DFT results

Task: estimate the r²SCAN+rVV10 result for CeTeI (space group Pmmn, #59).
Answer: volume 42.1 Å³ per atom

Task: estimate the r²SCAN+rVV10 result for TiVSe4 (space group C2/m).
Answer: volume 21.2 Å³ per atom

Task: estimate the r2SCAN result for PdPtAgGa (space group P4mm, #99).
Answer: volume 15.3 Å³ per atom

Task: estimate the r2SCAN result for La₂RhTl₈ (space group P4/mmm, #123).
Answer: volume 27.0 Å³ per atom

Task: estimate the r2SCAN result for Ba₂Zn₂In (space group Immm, #71).
Answer: volume 31.7 Å³ per atom

Task: estimate the r2SCAN result for antiperovskite Co₃SnC.
Answer: volume 11.2 Å³ per atom

Task: estimate the r²SCAN+rVV10 result for KCdScBr₆ (space group P3̄1c, #163).
Answer: volume 32.7 Å³ per atom

Q: What does r²SCAN+rVV10 give for Ca₂PtSb₂ (space group C2/m, #12)?
A: The volume is 25.3 Å³ per atom.

Task: estimate the r2SCAN result for Sr2Cu3Ga (space group Fmmm).
Answer: volume 23.2 Å³ per atom

Task: estimate the r²SCAN+U+rVV10 result for Cs₂MnGeCl₆ (space group Fm3̄m, #225).
Answer: volume 27.6 Å³ per atom

Task: estimate the r2SCAN result for CrRh₃Pt₁₂ (space group P4/mmm, #123).
Answer: volume 14.9 Å³ per atom

Q: What does r2SCAN give for Cs2Be2F7 (space group C2/m)?
A: The volume is 16.9 Å³ per atom.

Q: What does r2SCAN give for Rb₂Pu₃O₈(TeO₃)₂ (space group P1̄, #2)?
A: The volume is 17.9 Å³ per atom.

Q: What does r²SCAN+rVV10 give for Cs2Ba2US6 (space group C2/m)?
A: The volume is 35.9 Å³ per atom.

Q: What does r2SCAN give for Ca₂Ag₇Al₁₂ (space group P6̄, #174)?
A: The volume is 18.5 Å³ per atom.

Q: What does r2SCAN give for Ti₄Ta₂Al₃N₃ (space group C2/c, #15)?
A: The volume is 13.3 Å³ per atom.

Task: estimate the r2SCAN result for CdMnPa2O8 (space group C2).
Answer: volume 12.4 Å³ per atom

Q: What does r2SCAN give for Nb₆VPt (space group Pm3̄, #200)?
A: The volume is 17.3 Å³ per atom.

Task: estimate the r2SCAN result for TbMoO4F (space group P21/c).
Answer: volume 14.1 Å³ per atom

Q: What does r²SCAN+rVV10 give for Li₃CmTe₃ (space group R3̄, #148)?
A: The volume is 28.1 Å³ per atom.

Task: estimate the r2SCAN result for ScIr2Ga (space group P4/mmm).
Answer: volume 15.0 Å³ per atom

Q: What does r²SCAN+rVV10 give for KCuThSe₃ (space group Cmcm, #63)?
A: The volume is 27.1 Å³ per atom.

Task: estimate the r2SCAN result for Ba₂Ca₃Ag₂ (space group C2/m, #12).
Answer: volume 38.8 Å³ per atom

Task: estimate the r2SCAN result for Sc₂CrRh₅B₂ (space group P4/mbm, #127).
Answer: volume 13.3 Å³ per atom
In experiments on it, the volume is 13.33 Å³/atom (diffraction).